{"compound": "rock-salt LaS", "space_group": "Fm-3m", "method": "PET-OMAD-S (machine-learned potential)", "mean atomic volume [Å³/atom]": 24.7, "observed": "volume = 24.24 Å³/atom (diffraction)"}